DFT results

PBE+D3(BJ) predicts that arsenic incorporated on the selenium sublattice (site 1 of 3) in monoclinic MoS5Se3W3 in Cm, No. 8 (substituted fraction x = 1/6) has a calculated largest energy gap near the Fermi level of 0.651 eV and a calculated gap between the highest occupied and lowest unoccupied levels of 0.000 eV.
WC gives Ga substituting for Zn (site 5 of 5) in Mg2Zn5O7 in R3m (1 in 15) a calculated largest energy gap near the Fermi level of 0.613 eV and a calculated gap between the highest occupied and lowest unoccupied levels of 0.000 eV.
HSE06@PBE gives a neutral magnesium antisite on the cadmium site (site 1 of 2) in orthorhombic Cd2Mg3Se8Zn3 in Cmm2, No. 35 (32 atoms/cell) a calculated largest energy gap near the Fermi level of 2.558 eV and a calculated gap between the highest occupied and lowest unoccupied levels of 2.558 eV.
HSE06@PBE gives phosphorus incorporated on the oxygen sublattice (4-fold site) in orthorhombic HInO2 in Pmn2_1, No. 31 (substituted fraction x = 1/16) a calculated largest energy gap near the Fermi level of 1.649 eV, a calculated gap between the highest occupied and lowest unoccupied levels of 1.649 eV, a net spin magnetization integrated over the cell of 1 μB and a largest single-site spin moment (m_max) of 0.290 μB. Experiment gives HInO2 (Pmn21) an optical gap of 3.7 eV (at an unstated temperature, by diffuse reflectance, on a powder).
B3LYP gives vanadium incorporated on the chromium sublattice in orthorhombic CrLi2O4 in Cmcm, No. 63 (25% V substitution) a calculated largest energy gap near the Fermi level of 2.779 eV, a calculated gap between the highest occupied and lowest unoccupied levels of 0.000 eV, a net spin magnetization integrated over the cell of 1 μB and a largest single-site spin moment (m_max) of 0.309 μB.
PBEsol+D3 gives a neutral Ge vacancy in GeSiO4 in P2/c (24-atom cell) a calculated largest energy gap near the Fermi level of 2.671 eV and a calculated gap between the highest occupied and lowest unoccupied levels of 0.000 eV.
PBE gives nitratine (NNaO3) in R-3c, No. 167 a calculated largest energy gap near the Fermi level of 3.016 eV and a calculated gap between the highest occupied and lowest unoccupied levels of 3.016 eV.
PBEsol gives tetragonal AlLaO3 in I4/mcm, No. 140 a calculated largest energy gap near the Fermi level of 3.478 eV and a calculated gap between the highest occupied and lowest unoccupied levels of 3.478 eV. Experiment gives AlLaO3 (perovskite, R-3c) a band gap of 5.6 eV.
HSE06@PBE gives trigonal In4SSe2Te in P3m1, No. 156 a calculated largest energy gap near the Fermi level of 0.723 eV and a calculated gap between the highest occupied and lowest unoccupied levels of 0.723 eV.
PBE+D3(BJ) gives a neutral carbon antisite on the silicon site (site 2 of 2) in trigonal C2GeSi in P3m1, No. 156 (32 atoms/cell) a calculated largest energy gap near the Fermi level of 1.188 eV and a calculated gap between the highest occupied and lowest unoccupied levels of 1.188 eV.
LDA predicts that tetragonal InKTe2 in I4/mcm, No. 140 has a calculated largest energy gap near the Fermi level of 0.851 eV and a calculated gap between the highest occupied and lowest unoccupied levels of 0.851 eV.
PBEsol0 gives stannite Cu2HgSiTe4 in I-42m, No. 121 a calculated largest energy gap near the Fermi level of 1.369 eV and a calculated gap between the highest occupied and lowest unoccupied levels of 1.369 eV.
HSEsol predicts that monoclinic N8Si5Sn in Pm, No. 6 has a calculated largest energy gap near the Fermi level of 4.481 eV and a calculated gap between the highest occupied and lowest unoccupied levels of 4.481 eV.
HSE06@PBE gives bromine incorporated on the chlorine sublattice in hexagonal CdClHO in P6_3mc, No. 186 (substituted fraction x = 1/8) a calculated largest energy gap near the Fermi level of 3.496 eV and a calculated gap between the highest occupied and lowest unoccupied levels of 3.496 eV.
PBE0@PBE predicts that tellurium incorporated on the sulfur sublattice (site 3 of 3) in trigonal S3SeSn2 in P3m1, No. 156 (substituted fraction x = 1/12) has a calculated largest energy gap near the Fermi level of 1.828 eV and a calculated gap between the highest occupied and lowest unoccupied levels of 1.828 eV.
HSE06 predicts that indium incorporated on the gallium sublattice in rhombohedral GaP in R-3m, No. 166 (substituted fraction x = 1/26) has a calculated largest energy gap near the Fermi level of 1.487 eV and a calculated gap between the highest occupied and lowest unoccupied levels of 1.487 eV. Experimentally, undoped GaP (phase not stated) has a band gap of 2.25 eV (298 K, from conductivity slope or optical absorption edge, not stated which).
AM05 predicts that C substituting for N in AlN in Fm-3m (12.5% C) has a calculated largest energy gap near the Fermi level of 3.645 eV and a calculated gap between the highest occupied and lowest unoccupied levels of 0.000 eV. Measurements on undoped AlN (wurtzite, P63mc) find a band gap of 6.2 eV (298 K).
HSEsol predicts that AlSb in P3m1 (under +1% of biaxial strain in the (0001) plane) has a calculated largest energy gap near the Fermi level of 1.461 eV and a calculated gap between the highest occupied and lowest unoccupied levels of 1.461 eV. As measured, unstrained AlSb (zincblende, F-43m) has a band gap of 1.62 eV.
PBEsol gives a neutral Ni-on-Sn antisite (10-fold site) in Zr2PtNiSn2 in R3m (24-atom cell) a calculated largest energy gap near the Fermi level of 0.320 eV and a calculated gap between the highest occupied and lowest unoccupied levels of 0.000 eV.
PBE0 predicts that a neutral O vacancy (site 2 of 5) in CaGe2O5 in P-1 (32-atom cell) has a calculated largest energy gap near the Fermi level of 3.892 eV and a calculated gap between the highest occupied and lowest unoccupied levels of 3.892 eV.
HSE06 gives a neutral sulfur antisite on the tungsten site in a sheet of S2W (36 atoms/cell) (remark: doubtful) a calculated largest energy gap near the Fermi level of 0.881 eV.
PBE0 gives trigonal CdI4Pb in P3m1, No. 156 a calculated largest energy gap near the Fermi level of 3.352 eV and a calculated gap between the highest occupied and lowest unoccupied levels of 3.352 eV.
PBE0 gives a neutral C vacancy in CaCN2 in R-3m (52-atom cell) (remark: doubtful) a calculated largest energy gap near the Fermi level of 3.549 eV.
LDA predicts that a 2D sheet of S8SiSn3 has a calculated largest energy gap near the Fermi level of 1.044 eV and a calculated gap between the highest occupied and lowest unoccupied levels of 1.044 eV.